DFT results

We ran DFT-PBEsol on TaVC2 (P-6m2, #187) (on the lattice of TaNbC2) and found that its avg. NN distance r_NN is 2.234 angstrom and its avg. NN distance at the V site (6 neighbors) is 2.211 angstrom.
When ordered Ta0.75Nb0.25C (Pm-3m, #221) is calculated with PET-MAD-S 1.6 (machine-learned potential), the B_0 is 252 GPa.
When ScH2 (scandium dihydride) (Fm-3m, #225) (on the lattice of TiH2) is calculated with DFT-PBE, the calculated band gap is 0.0 eV.
We ran DFT-PBEsol on NiAs-type rhodium monotelluride and found that its density is 9.819 g/cm3, its avg. NN distance r_NN is 2.705 angstrom, its lattice parameter a is 4.008 angstrom, its length of lattice vector c is 5.604 angstrom and its avg. NN distance at the Rh site (6 neighbors) is 2.705 angstrom. As measured, RhTe (P63/mmc) has a = 3.99, c = 5.66 Å (NiAs type, X-ray diffraction).
When TaIrNiAl (P4mm, #99) is calculated with DFT-PBEsol (remark: without LO-TO splitting), the ω_max(Γ) is 341 1/cm.
We ran hybrid DFT (HSE06) on CaMg2N2 (calcium magnesium nitride) (P-3m1, #164) (-1.6% biaxial strain in the (0001) plane) and found that its calculated band gap is 3.4 eV. Experimentally, unstrained CaMg2N2 (trigonal P-3m1) has a band gap of 3.2 eV (powder, 300 K, diffuse reflectance).
When WC-type molybdenum phosphide is calculated with PET-OMAD-S (machine-learned potential), the E_form is -0.8 eV/atom.
When B2 YCu is calculated with DFT-PBEsol (remark: without LO-TO splitting), the ω_max(Γ) is 146 1/cm.
When cubic lithium sulfide is calculated with hybrid DFT (HSE06), the calculated E_g (direct) is 5.358 eV.
When alpha-calcium fluoride is calculated with RPBE, the hole effective mass (harmonic mean over directions) is 2.198 mₑ.
When RbO3Cl (R3m, #160) is calculated with DFT (r2SCAN), the elastic constant C33 is 24.12 GPa, the elastic constant C44 is 13.65 GPa, the Poisson's ratio ν_H in the Hill approximation is 0.260, the v_L (polycrystal) is 3.401 km/s, the transverse sound velocity v_t of the polycrystalline aggregate is 1.938 km/s and the elastic Debye temperature θ_D is 248.8 K.
When Ga2AsN (P-4m2, #115) is calculated with PET-OMAD-S (machine-learned potential), the atomic volume is 16 A^3/atom.